Calculated properties

We ran PBEsol on CrN3Nb2 (space group No. 139) and found that its enthalpy of formation is -0.99 eV per atom.
When Au8Ni3 (space group No. 12) is calculated with PBEsol, the enthalpy of formation is 0.06 eV per atom.
We ran RPA@r²SCAN on wurtzite mercury(II) sulfide (remark: doubtful: it includes the strain energy of another functional's geometry) and found that its enthalpy of formation is -0.24 eV per atom. As measured, HgS (α (cinnabar), P3121) has a formation enthalpy of -58.2 kJ/mol (298 K).
When CoNiSe3 (space group No. 36) is calculated with LDA (remark: doubtful: it includes the strain energy of another functional's geometry), the enthalpy of formation is -0.23 eV per atom.
We ran PET-MAD-S 1.6 (machine-learned potential) on AuSn (space group No. 123) (remark: doubtful) and found that its enthalpy of formation is 0.06 eV per atom. In the lab, AuSn (Δ, P63/mmc) shows a formation enthalpy of -30.45 kJ/mol (273 K).
We ran RPA@r²SCAN on CrTiV2 (space group No. 225) and found that its enthalpy of formation is 0.05 eV per atom.
When Lu2O7ScTa (space group No. 63) is calculated with PBEsol, the enthalpy of formation is -3.37 eV per atom.
When Hf2Ni2Zn3 (space group No. 12) is calculated with vdW-DF-cx (remark: doubtful: it includes the strain energy of another functional's geometry), the enthalpy of formation is -0.42 eV per atom.
When Pb7SSe5Te (space group No. 160) is calculated with HSE06 (remark: doubtful: it includes the strain energy of another functional's geometry), the enthalpy of formation is -0.58 eV per atom.
We ran RPA@r²SCAN on AuRhTaZn (space group No. 119) (remark: doubtful: it includes the strain energy of another functional's geometry) and found that its enthalpy of formation is -0.22 eV per atom.
We ran SCAN on Hf3O8Sn (space group No. 115) (remark: doubtful: it includes the strain energy of another functional's geometry) and found that its enthalpy of formation is -3.35 eV per atom.
When orthorhombic perovskite barium metatitanate is calculated with RPA@r²SCAN, the enthalpy of formation is -3.37 eV per atom. Measurements on BaTiO3 (P4mm) find a formation enthalpy of -1660 kJ/mol, or -3.441 eV/atom (298 K, Barin's thermochemical tables).
When AlCuPt2 (space group No. 47) is calculated with TM, the enthalpy of formation is -0.67 eV per atom.
When AgAl4Ni (space group No. 156) is calculated with MS-B86bl, the enthalpy of formation is -0.18 eV per atom.
When BaCa2CuO8SiSn (space group No. 143) is calculated with PBEsol, the enthalpy of formation is -2.31 eV per atom.
We ran PET-OMat-S (machine-learned potential) on Ga3MgRu4 (space group No. 166) and found that its enthalpy of formation is -0.18 eV per atom.